DFT results

WTaS<sub>2</sub>Se<sub>2</sub>, free-standing 2D crystal; hybrid DFT (HSE06) (remark: doubtful); work function 5.93 eV
Mg<sub>4</sub>SSe<sub>2</sub>Te (Aem2, no. 39); mBJ; computed band gap 3.03 eV
SnSr<sub>3</sub>S (Pm-3m, no. 221); hybrid DFT (HSE06); computed band gap 0.40 eV
Tl4Se5Te (I4/m); hybrid DFT (HSE06); density of states within about 0.2 eV of the Fermi level 0.371 states/eV per atom
Ca6AlSnO2 (Fm-3m); DFT (r2SCAN); density 3.088 g/cm³; mean distance to the nearest neighbour 2.613 Å; lattice constant a 9.653 Å; mean distance from the Sn site to its 12 nearest neighbours 3.413 Å
NaBaTiBiO6 (F-43m), +1% biaxial strain in the (001) plane; DFT (r2SCAN) (remark: doubtful); electron effective mass 0.34 electron masses
CoPtFe<sub>3</sub>Mn<sub>3</sub> (P4mm, no. 99); PET-OMat-S (machine-learned potential); elastic constant C44 115.1 GPa; Poisson's ratio (Hill average) 0.190; longitudinal speed of sound in a polycrystal 4.431 km/s; transverse speed of sound in a polycrystal 2.742 km/s; elastic Debye temperature 394.4 K
VScNO (P4/mmm, no. 123), in the LuVNO lattice; DFT (r2SCAN); largest spin moment on one atom 2.410 μB
InGeTe<sub>3</sub> (R-3, no. 148), (0001) in-plane biaxial strain of -4.5%; PBEsol0; computed band gap 1.31 eV
V<sub>4</sub>Ta<sub>2</sub>TiZrGe<sub>4</sub> (Pmm2, no. 25); DFT-PBEsol; density of states within about 0.4 eV of the Fermi level 0.516 states/eV per atom
Cu<sub>2</sub>K<sub>4</sub>AsSb (Amm2, no. 38), uniaxial ε_[100] = -3%, ε<sub>⊥</sub> = 0; DFT (r2SCAN); computed smallest direct gap 1.442 eV
Ag<sub>6</sub>Au<sub>2</sub>Fe (C2/m, no. 12); MACE-MPA-0 (machine-learned potential); lowest optical phonon at the zone centre (negative if imaginary) 60.34 cm⁻¹
rock salt titanium(IV) carbide, under uniaxial strain of +1% in the [110] direction; MEAM (force field); volume 10.8 Å³ per atom; vs expt.: unstrained TiC (Fm-3m): volume 10.13 Å³/atom (diffraction)
HfTe<sub>2</sub>I<sub>2</sub> (P-1, no. 2); rev-vdW-DF2; volume 34.6 Å³ per atom
Co5Ni3 (Cmmm), +1.5% uniaxial strain along [100]; DFT (r2SCAN); lattice constant a 7.033 Å; lattice constant b 7.081 Å; lattice constant c 3.424 Å; density 9.169 g/cm³; mean distance to the nearest neighbour 2.446 Å; shortest distance from Ni to its first shell of neighbours 2.434 Å
GaIn<sub>3</sub>As<sub>3</sub>Sb (Amm2, no. 38), in the In<sub>3</sub>GaP<sub>3</sub>Sb lattice; DFT-PBEsol; shear modulus (Hill average) 26.60 GPa; Young's modulus (Hill average) 71.65 GPa; Poisson's ratio (Hill average) 0.347; longitudinal speed of sound in a polycrystal 4.328 km/s; transverse speed of sound in a polycrystal 2.097 km/s; elastic Debye temperature 236.5 K
RbCrSnSe4 (P1); DFT (r2SCAN); volume 29.6 Å³ per atom
BiLaRb<sub>2</sub>S<sub>4</sub> (P2/m, no. 10); optB86b-vdW (remark: doubtful); electron effective mass 0.42 electron masses
Ru<sub>6</sub>WSi<sub>5</sub> (Cmmm, no. 65); DFT (r2SCAN); computed band gap 0.00 eV
Na2AgTlF6 (R3), -3% biaxial strain in the (11-20) plane, other dimensions held; PET-MAD-S 1.6 (machine-learned potential); energy relative to the unstrained cell 7.701 meV/atom; mean in-plane stress, positive in tension -2.995 GPa
elemental nitrogen (C222<sub>1</sub>, no. 20), under 1 GPa pressure; r2SCAN+D3(BJ); onset of strong absorption (10 per μm) 8.268 eV; reflectance at 589 nm 3.666 %; refractive index at 589 nm 1.474; extinction coefficient at 589 nm 0.000; refractive index at 193 nm 1.636; extinction coefficient at 193 nm 0.000; vs expt.: N2 (solid) at ambient pressure: refractive index 1.22 (at 488 nm, 60 K)
BAl<sub>3</sub>PSb<sub>3</sub> (R3m, no. 160); DFT (LDA); volume 24.3 Å³ per atom
Pt<sub>3</sub>CoLa<sub>2</sub>Ge<sub>4</sub> (P-4m2, no. 115), alternating spin-up and spin-down (001) planes; DFT-PBEsol; density of states within about 0.4 eV of the Fermi level 0.553 states/eV per atom; largest spin moment on one atom 0.945 μB; energy relative to the ferromagnetic start 3.33 meV per Co atom
ordered Si<sub>0.5</sub>Ge<sub>0.5</sub>C (P3m1, no. 156); GFN1-xTB (tight binding); electron effective mass 0.78 electron masses
L12 TiCo3 (Pm-3m), -1.5% uniaxial strain along [111]; DFT-PBEsol (remark: doubtful); magnetic moment 0.13 μB per atom
GaCuPtSc (F-43m, no. 216); RPA@r2SCAN; formation energy -0.73 eV per atom
Al<sub>3</sub>Ni<sub>2</sub>Ru<sub>4</sub>Ti<sub>3</sub> (P3m1, no. 156); LAK (remark: doubtful: it includes the strain energy of another functional's geometry); energy relative to the P-3m1 order with 67% unlike pairs 4.802 meV/atom
Al<sub>2</sub>W<sub>3</sub>Ti<sub>3</sub>C<sub>4</sub> (P3m1, no. 156), under uniaxial strain of -0.8% in the [0001] direction; DFT-PBEsol; volume 12.0 Å³ per atom
CaAgTe2 (P4/mmm); hybrid DFT (HSE06) (remark: doubtful: it includes the strain energy of another functional's geometry); formation energy -0.82 eV per atom
FeCsI<sub>2</sub>Br (C2/m, no. 12), spiral order, spins rotating in 120° steps; DFT (r2SCAN); computed band gap 0.37 eV
NiCoV<sub>2</sub>Si<sub>2</sub> (P-4m2, no. 115), (001) in-plane biaxial strain of +1%; revTPSS; density of states within about 0.2 eV of the Fermi level 0.867 states/eV per atom; largest spin moment on one atom 0.394 μB
KRbH<sub>2</sub>S<sub>2</sub>O<sub>6</sub> (P1, no. 1), under uniaxial strain of -1.5% in the [001] direction; DFT-PBEsol (remark: doubtful); hole mass (harmonic mean over directions) 4.438 m_e